{"compound": "Mg3Rh3Ge", "space_group": "R-3m", "method": "PET-MAD-S 1.6 (machine-learned potential)", "remark": "without LO-TO splitting", "maximum zone-center phonon frequency (no LO-TO splitting) [cm-1]": 374}
{"compound": "ZrTi2PtO", "space_group": "I4/mcm", "method": "r2SCAN meta-GGA", "calculated density [g cm⁻³]": 9.013, "average nearest-neighbor distance [Å]": 2.245, "lattice parameter along the a axis [Å]": 5.637, "cell parameter along the c axis [Å]": 9.232, "Pt-site bond length averaged over the 8 nearest neighbours [Å]": 2.777}
{"compound": "Ge3HfO8", "space_group": "Cmmm", "method": "r2SCAN meta-GGA", "softest optical mode frequency at q = 0 (negative if unstable) [cm-1]": 84.91, "average κL at room temperature [W m⁻¹ K⁻¹]": 15.06, "orientation-averaged phonon thermal conductivity at room temperature for isotopically pure material [W m⁻¹ K⁻¹]": 15.32}
{"compound": "KAlTe2", "space_group": "I-42d", "method": "DFT (PBEsol)", "enthalpy of formation [eV atom⁻¹]": -0.7}
{"compound": "Be2Si2P3As", "space_group": "C2", "method": "r2SCAN meta-GGA", "calculated density [g cm⁻³]": 2.919, "average nearest-neighbor distance [Å]": 2.203, "lattice parameter along the a axis [Å]": 11.52, "unit cell dimension b [Å]": 5.167, "cell parameter along the c axis [Å]": 5.173, "angle between the a and c axes of the conventional cell [°]": 116.5}
{"compound": "Cs2Na2SIBr", "space_group": "I4mm", "method": "r2SCAN meta-GGA", "softest optical mode frequency at q = 0 (negative if unstable) [cm-1]": 15.40, "average high-frequency dielectric constant": 2.854, "static refractive index n(0) averaged over directions": 1.689, "birefringence (ne − no)": 0.043}
{"compound": "TeCl3", "space_group": "Cm", "system": "pressure: 6 GPa", "method": "HSE06+D3", "remark": "without LO-TO splitting", "maximum zone-center phonon frequency (no LO-TO splitting) [cm-1]": 350}
{"compound": "CsK2F3", "space_group": "P-3m1", "method": "PET-MAD-S 1.6+D3(BJ) (machine-learned potential)", "softest optical mode frequency at q = 0 (negative if unstable) [cm-1]": 62.44}
{"compound": "orthorhombic CsPbBr3", "system": "uniaxial [100] strain of -1.2%", "method": "DFT-LDA", "V/N [Å³/atom]": 34, "experiment": "unstrained CsPbBr3 (Pnma): volume = 39.66 Å³/atom (293 K, diffraction)"}
{"compound": "TiSe2I2", "space_group": "C2/m", "method": "r²SCAN+D3(BJ)", "calculated lowest direct band-gap energy E_dir [eV]": 0.948}
{"compound": "GaAl4P4As", "space_group": "R3m", "method": "HSE06 hybrid DFT", "calculated E_gap [eV]": 2.1}
{"compound": "Ti2ZnPb", "space_group": "P4/mmm", "system": "on the lattice of Ti2ZnGa", "method": "DFT (PBEsol)", "remark": "without LO-TO splitting", "maximum zone-center phonon frequency (no LO-TO splitting) [cm-1]": 353}
{"compound": "Cu2Ga2Se3Te", "space_group": "C2", "method": "SCAN", "remark": "doubtful: it includes the strain energy of another functional's geometry", "enthalpy of formation [eV atom⁻¹]": -0.4}
{"compound": "NiAs-type SnCu", "space_group": "P63/mmc", "method": "r2SCAN meta-GGA", "V/N [Å³/atom]": 19, "experiment": "volume = 19.33 Å³/atom (diffraction)"}
{"compound": "YAgSSe", "space_group": "Cmm2", "method": "MGGAC", "me* [m_0]": 0.46}
{"compound": "BaSr3Cl4I4", "space_group": "I4mm", "method": "DFT (PBEsol)", "enthalpy of formation [eV atom⁻¹]": -2.2}